crystal, symmetry, case, theory, remark, result, experiment
greenockite (cadmium sulfide), -, -, LDA, -, calculated band gap 0.98 eV, band gap = 2.42 eV (hexagonal)
B2 cesium chloride, -, -, PBE+D3(BJ), -, shear modulus (Hill average) 9.89 GPa; Young's modulus (Hill average) 24.87 GPa; elastic constant C11 35.55 GPa; elastic constant C12 7.84 GPa; elastic constant C44 7.87 GPa, "shear modulus = 9.91 GPa (CsCl structure, polycrystal, 298 K, Voigt-Reuss-Hill average of single-crystal constants, from single-crystal elastic constants), Young's modulus = 25.17 GPa (CsCl structure, polycrystal, 298 K, Voigt-Reuss-Hill average of single-crystal constants, from single-crystal elastic constants), C11 = 36.4 GPa (cubic, 298 K), C12 = 9.2 GPa (CsCl structure, single crystal, 298 K, adiabatic, ultrasonic), C44 = 8 GPa (CsCl type, 298 K)"
PdRuOs4, Cmme, -, PBE, doubtful, net moment 0.24 μB per atom, -
ordered Sn0.25Si0.75, Cmcm, -, PBEsol, -, volume 23.3 Å³ per atom, -
tantalum disulfide, R-3m, (0001)-plane biaxial strain: -1.5%, vdW-DF-C09, -, volume 18.1 Å³ per atom, unstrained TaS2 (Fmm2): volume = 35.06 Å³/atom (diffraction)
H2CdO2, Cm, "ε = +2% along [100], all other strain components zero", PBEsol, -, calculated band gap 1.52 eV, "H2CdO2 (P-3m1): band gap = 4.45 eV (nanostructure, 40 nm, optical absorption)"
GaSn3, Fm-3m, -, WC, doubtful, mean Fermi velocity 9.191 10⁵ m/s, -
LiMgAuSn, F-43m, -, r2SCAN, -, volume 18.2 Å³ per atom, volume = 16.89 Å³/atom (diffraction)
β-tin, I41/amd, -, PBEsol, -, lattice constant a 5.810 Å; lattice constant c 3.172 Å; density 7.363 g/cm³; mean distance to the nearest neighbour 3.011 Å; shortest distance from Sn to its first shell of neighbours 3.011 Å; longest distance from Sn to its first shell of neighbours 3.172 Å, "a = 5.832, c = 3.182 Å (β (tetragonal)), density = 7.3 g/cm³ (white tin (β, body-centred tetragonal))"
ordered Sn0.5Si0.5O2, C2, -, r2SCAN, doubtful: it includes the strain energy of another functional's geometry, energy of formation -2.22 eV per atom, -
Hf2ZrS2Se4, -, "nanosheet, +2.25% in-plane uniaxial strain perpendicular to the shortest lattice vector", HSE06@PBE, -, calculated band gap 1.70 eV, -
Si5C3Ge2, I-4m2, -, PET-MAD-S 1.6 (machine-learned potential), -, volume 13.8 Å³ per atom, -